According to DFT (LDA), Ga₃P₂Sb (space group P3m1, #156) (constrained to the In₃P₂Sb lattice) has an incompressibility of 21 GPa.
At the HSE06@PBE level, Mg₂GeSiO₆ (space group R3, #146) ((0001) in-plane biaxial strain of +1%) shows a computed Eg of 6.3 eV.
At the PET-OMAD-S (machine-learned potential) level, CSi₃ (space group R3m, #160) shows a lowest optical-branch frequency at the BZ center (negative for an imaginary mode) of 161.6 1/cm.
At the DFT-PBE level, intermetallic Fe₂CoPt (space group Immm, #71) shows a DOS near EF (about ±0.2 eV) of 0.955 states/eV per atom, a Fermi velocity averaged over the Fermi surface of 2.867 10⁵ m/s, a spin polarization near the Fermi level of -69.96 % and a maximum spin magnetic moment on a single atom of 2.813 μB.
At the SevenNet-l3i5 (machine-learned potential) level, Sr2NbRuO6 (space group I4/m) (remark: without LO-TO splitting) shows a top zone-centre optical mode of 728 1/cm.
According to revTPSS, ordered Sn₁.₅Ge₀.₅C (space group P6₃mc, #186) has a DOS near EF (about ±0.4 eV) of 0.227 states/eV per atom.
According to MACE-MPA-0 (machine-learned potential), Y₄P₂O₃ (space group P6̄m2, #187) has a cell volume per atom of 19 Å^3/atom.
According to PET-OMAD-S (machine-learned potential), SbB₅P₆ (space group Cm, #8) has a formation enthalpy of -0.1 eV per atom.
According to PET-OMAD-S (machine-learned potential), Na₂Mg₂CSe (space group Pmm2, #25) has a lowest optical-branch frequency at the BZ center (negative for an imaginary mode) of -84.21 1/cm.
According to DFT (LDA), intermetallic AgRu₃ (space group Pm3̄m, #221) (remark: doubtful) has a formation enthalpy of 0.6 eV per atom.
At the DFT-PBEsol level, ordered Zr₀.₅Ti₀.₅Ge (space group Pmmn, #59) shows a DOS near EF (about ±0.4 eV) of 0.470 states/eV per atom.
At the DFT-PBEsol level, CsSb₂Se₄ (space group P1̄, #2) ((001) in-plane biaxial strain of +2%) shows a unit-cell edge length a of 6.587 angstrom, a length of lattice vector b of 7.232 angstrom, a cell parameter along the c axis of 9.504 angstrom, a crystal density of 5.376 g/cm3, a mean nearest-neighbor separation of 2.718 angstrom and a shortest Cs–X distance (X in the first shell) of 3.579 angstrom.
According to DFT-PBEsol, intermetallic W₅Co (space group Cmmm, #65) has a net magnetization of 0.3 μB/atom.
At the rVV10 level, a sheet of HfZrSe4 (+2% uniaxial strain along a shortest lattice vector) shows a hole effective mass (harmonic mean over directions) of 0.158 m_0.
At the PET-OMat-S (machine-learned potential) level, the cobalt palladium nickel germanide CoPdNi₂Ge₄ (space group Pm, #6) shows a cell volume per atom of 14 Å^3/atom.
At the PBE+D4 level, β-TeO₃ shows a computed Eg of 1.4 eV. Experiment gives it a band gap of 3.25 eV (VF3-type rhombohedral (phase I, beta-TeO3), powder).
At the AM05 level, ZrTaTi₂Ge₂Si₆ (space group C2, #5) shows a DOS near EF (about ±0.4 eV) of 0.285 states/eV per atom.
At the PBE+D3(BJ) level, Hf₃Zr₂S₅Te₅ (space group P3m1, #156) shows a cell volume per atom of 25 Å^3/atom.
At the SCAN level, LaScB₂Se₆ (space group R3̄, #148) (constrained to the LaScB₂S₆ lattice) shows an electron band mass of 0.88 m_0.
At the DFT-PBEsol level, ordered Al₀.₇₅Ga₀.₂₅As (space group P4̄3m, #215) ((111) plane strained biaxially by -2.25%, remaining dimensions unchanged) shows a lowest optical-branch frequency at the BZ center (negative for an imaginary mode) of 71.42 1/cm.
According to WC, a two-dimensional (2D) nanosheet of B₂PN has an ionization potential of 4.9 eV.
According to DFT-PBE, the cesium titanium fluoride Cs₃TiF₇ (space group P4/mbm, #127) ((001) plane strained biaxially by +2.4%, remaining dimensions unchanged) has a strain energy of 2.656 meV/atom and a half-trace of the in-plane stress tensor (compression negative) of 0.784 GPa.
At the PET-OMat-S (machine-learned potential) level, CuSi2 (space group I4/mcm) shows an incompressibility of 105 GPa.
According to rev-vdW-DF2, GeZnO₂ (space group P3m1, #156) (remark: doubtful: the gap is so narrow that the bands may be inverted) has an electron band mass of 0.89 m_0.
At the DFT (r2SCAN) level, Hf6O (space group P-31c) (-1% biaxial strain in the (0001) plane) shows a cell volume per atom of 19 Å^3/atom.
According to PBE+D4, Ga5As3Sb2 (space group Imm2) (remark: doubtful: it includes the strain energy of another functional's geometry) has a formation enthalpy of -0.2 eV per atom.
According to DFT-PBE, AlB2N3 (space group Imm2) (+1.5% shear strain between [010] and [001]) has a mean nearest-neighbor separation of 1.620 angstrom, a shortest B–X distance (X in the first shell) of 1.570 angstrom and a maximum first-shell bond length around boron of 1.645 angstrom.
According to DFT-PBEsol, Ge₅SSe₂Te₂ (space group Cm, #8) has a unit-cell edge length a of 7.106 angstrom, a length of lattice vector b of 3.994 angstrom, a cell parameter along the c axis of 16.32 angstrom, a crystal density of 5.844 g/cm3, a mean nearest-neighbor separation of 2.661 angstrom and a lattice angle β of the conventional cell of 97.42 degrees.
According to r2SCAN+rVV10, Sn₃S₅Se (space group P3m1, #156) (P = 1 GPa) has a hole effective mass (harmonic mean over directions) of 0.571 m_0.
At the rev-vdW-DF2 level, ordered W₀.₅Mo₀.₅Te₂ (space group P6̄m2, #187) shows an electron band mass of 0.46 m_0.
According to SevenNet-0 (machine-learned potential), Sn3HfO8 (space group Cmmm) has a lowest optical-branch frequency at the BZ center (negative for an imaginary mode) of 101.7 1/cm.
At the DFT-PBEsol level, PtCo₃SiS₂ (space group R3̄m, #166) (P = 15 GPa) shows a DOS near EF (about ±0.2 eV) of 0.900 states/eV per atom, a spin polarization near the Fermi level of 7.41 % and a maximum spin magnetic moment on a single atom of 0.461 μB.